First-principles data

BaMgTe2 [#166] by r2SCAN → volume per atom 34.4 Å³ per atom
RuIr3 [#65] by HSEsol+SOC → volume per atom 13.6 Å³ per atom
BiSbAs2 [R3m], +0.5% uniaxial strain along [1-100] by rVV10 → volume per atom 30.0 Å³ per atom
Al3P2As [#44], +1.5% biaxial strain in the (100) plane by r2SCAN → volume per atom 21.7 Å³ per atom
V5Mo [#164] by r2SCAN → volume per atom 13.6 Å³ per atom
Ba2GeTe2F2 [#115] by PBEsol+SOC → volume per atom 28.3 Å³ per atom
MgLaPd2Si [#119] by MACE-MPA-0 (machine-learned potential) → volume per atom 20.1 Å³ per atom
A15 Nb3Rh, -1% biaxial strain in the (111) plane by MACE-MPA-0 (machine-learned potential) → volume per atom 17.2 Å³ per atom; vs lab value: unstrained Nb3Rh (Pm-3n): volume 16.73 Å³/atom (diffraction)
HfIrCu [#63], -0.75% biaxial strain in the (010) plane by r2SCAN → volume per atom 16.0 Å³ per atom
ScAlGe [#189] by PET-OMat-S (machine-learned potential) → volume per atom 18.2 Å³ per atom
Zr3ZnPtNiAl3 [P-6] by MACE-MPA-0 (machine-learned potential) → volume per atom 17.1 Å³ per atom
α-SnS [Pnma], -3% biaxial strain in the (001) plane by HISS → volume per atom 24.8 Å³ per atom; vs lab value: unstrained SnS (Pnma): volume 24.31 Å³/atom (diffraction)